Simulation summary

hexagonal Ca6Co6IBr2 (P-6m2, No. 187) by DFT (r2SCAN) -> V/N 22.9 Å3/atom
monoclinic PbNb2O6 (lead metaniobate) (C2/c, No. 15) by a search for hops corrected in HSE06 (with a learned potential, which alone relaxed some or all structures) -> O vacancy migration barrier along the lowest-energy path (HSE06) 0.59 eV
monoclinic ZrNbO4 (C2/m, No. 12) by DFT (r2SCAN) -> magnetization M 0.00 μB/atom
Cu16In7SbO32 (C2) by r2SCAN+U -> crystal density 7.04 g/cm³, E_compound − E_competing phases 54 meV/atom
In2AsP (P-4m2), (112) surface by the study of adsorption in HSE06+D4 (starting from r2SCAN's structures) -> E_ads(H) from HSE06+D4 0.24 eV
α-Sr3(PO4)2 (R-3m) by r2SCAN+rVV10 -> formation enthalpy -3.23 eV/atom [experiment: formation enthalpy = -985.4 kcal/mol, or -3.287 eV/atom (298 K)]
monoclinic USb2O6 (C2/m, No. 12) by DFT (r2SCAN) -> high-frequency dielectric constant ε_∞ (r2SCAN) 5.26
orthorhombic tin tungstate by hybrid DFT (HSE06) -> computed direct gap E_g^dir 1.99 eV [experiment: SnWO4 (β, P213): optical gap = 2.91 eV (powder, microcubes)]
tetragonal AgHgF4 (I4/mcm, No. 140) by DFT (r2SCAN) (remark: the magnetic order is undecided) -> largest atom-resolved magnetic moment 0.57 μB, net magnetization 0.14 T, energetic preference for ferromagnetism over the lowest-lying alternative ordering -2 meV per magnetic atom
orthorhombic NaSrTa2O6 (Cmmm, No. 65) by DFT (r2SCAN) -> bulk modulus B_0 169 GPa
Y20CrSi11 (Amm2) by DFT (r2SCAN) -> formation enthalpy -0.68 eV/atom
monoclinic Mn4FeGe (001) surface (Cm, No. 8), slab: large by DFT (r2SCAN) -> energy of hydrogen adsorption with the regularized-restored SCAN (r²SCAN) functional -0.56 eV, energy of nitrogen adsorption with the regularized-restored SCAN (r²SCAN) functional -1.52 eV, r2SCAN adsorption energy of H relative to that of N 0.96 eV
orthorhombic Rb3As2Cl9 (Pnma, No. 62) by hybrid DFT (HSE06) -> computed direct gap E_g^dir 3.19 eV
tetragonal ZrCu2Si2 (103) surface (I4/mmm, No. 139) by DFT (r2SCAN) -> work function 4.43 eV
orthorhombic Eu2Te5 (Cmcm, No. 63) by r2SCAN+rVV10 -> interlayer sliding barrier 3.27 meV Å⁻², sliding energy barrier (higher value if there are two interlayer gaps) 3.27 meV Å⁻²
orthorhombic La3AcO4Cl4 (Pmm2, No. 25) by r2SCAN+rVV10 -> bulk modulus B_0 79 GPa
SnNbS2 (P63/mmc) by r2SCAN+rVV10 -> V/N 20.8 Å3/atom [experiment: volume = 20.78 Å³/atom (diffraction)]
rhombohedral Ba4TiRu3O12 (R-3m, No. 166) by DFT (r2SCAN) -> V/N 13.5 Å3/atom
monoclinic Gd2MoO6 (42-1) surface by DFT (r2SCAN) -> ionisation energy 6.33 eV
Zn16Ti7SiO32 (C2/m) by r2SCANh -> V/N 10.6 Å3/atom
monoclinic RbO3 (rubidium ozonide) (P21, No. 4) by DFT (r2SCAN) -> formation enthalpy -0.66 eV/atom
hexagonal Ti2Al (P63/mmc, No. 194) by DFT (r2SCAN) -> crystal density 4.13 g/cm³, E_compound − E_competing phases 5 meV/atom, E_coh 4.66 eV/atom, density of states at the Fermi level 1.00 per eV per atom
orthorhombic NaMnVO4 (Pnma, No. 62) by r2SCAN+U -> largest atom-resolved magnetic moment 4.13 μB, net magnetization 0.00 T, energetic preference for ferromagnetism over the lowest-lying alternative ordering -5 meV per magnetic atom
monoclinic K3(SH)S (P21/c, No. 14) by r2SCAN+rVV10 -> formation enthalpy -1.06 eV/atom
orthorhombic In5SnSb3Te (061) surface (C2221, No. 20) by r2SCAN+rVV10 -> E_surf 0.57 J/m²
Pb3(BO3)2 (C2/m) by r2SCAN+rVV10 -> V/N 14.8 Å3/atom
Ag2HgSnTeSe3 (Cm) by r2SCAN+rVV10 -> crystal density 6.47 g/cm³, E_compound − E_competing phases 33 meV/atom, E_coh 2.87 eV/atom, density of states at the Fermi level 0.01 per eV per atom
orthorhombic YPd2Ga (001) surface (Pnma, No. 62) by DFT (r2SCAN) -> work function 3.59 eV
hexagonal Hf3Ti2Ge3 (10-11) surface (P63/mcm, No. 193) by DFT-PBEsol -> work function 3.70 eV
zinc-blende AlAs (F-43m), (110) surface by r2SCAN+rVV10 -> ionisation energy 5.63 eV [experiment: AlAs (F-43m): ionisation energy = 6 eV]
Tb5Pd2Sb (I4/mcm) by DFT (r2SCAN) -> V/N 25.6 Å3/atom
orthorhombic RbCaBr3 (rubidium calcium bromide) (Pnma, No. 62) by r2SCAN+rVV10 -> V/N 32.7 Å3/atom